1. PbBeGeO4 (I-4, No. 82): PBEsol, of the electrons alone, at long wavelengths refr. index 2.073, optical anisotropy Δn 0.033
2. CdZnGe2O6 (R3, No. 146): an optimally tuned hybrid (PBE-based, with a spin-orbit correction) calculated Eg,dir − Eg,fund (OT hybrid functional) 0.11 eV
3. lead metagermanate (R-3, No. 148): r2SCAN+rVV10 net magnetic moment μ 0.00 Bohr magnetons per atom
4. Tc2Ga3Ge3 (P21/c, No. 14): PBEsol V/N 17.8 Å3/atom
5. ScNiC2 (Amm2): r²SCAN ρ 5.01 g/cm^3, energy relative to the most stable decomposition products -12 meV atom⁻¹, atomization energy per atom 6.37 eV atom⁻¹, density of states at the Fermi energy 0.29 per eV per atom
6. Pd2Cu2Zn3Sn2 (R-3m): PBEsol formation energy -0.26 eV atom⁻¹
7. BaNiAsH (P4/nmm, No. 129): r²SCAN V/N 19.8 Å3/atom
8. CaZnGa (P-6m2, No. 187), wavelength: 633, thickness: 10: PBEsol chroma C* 15, total solar absorptance of a smooth, flat surface 34 %, VLT of a 10 nm film 35 %, width of the energy window where the principal components of Re ε differ in sign 0.00 eV
9. cadmium diiodide (P42/nmc, No. 137): optB86b-vdW net magnetic moment μ 0.00 Bohr magnetons per atom
10. WMoSe4 (R3m, No. 160): HSE06+D3 calculated minimum direct band gap 1.93 eV, calculated Eg (with SOC) 1.25 eV, ρ 8.34 g/cm^3, energy relative to the most stable decomposition products 27 meV atom⁻¹; vs experiment: Mo0.5W0.5Se2 (monolayer, P63/mmc): optical gap = 1.63 eV (monolayer, 12 K, photoluminescence); WMoSe4 (alloy, P63/mmc): smallest direct gap = 1.6 eV (80 K, reflectance)
11. AgLaTe2 (P-421m, No. 113): r²SCAN (remark: without LO-TO splitting) maximum zone-center phonon frequency (no LO-TO splitting) 145 cm⁻¹
12. CaLu2BiPo2 (P-3m1, No. 164): PBEsol resistivity of a square wire of width 8 nm at 300 K 53.5 uOhm cm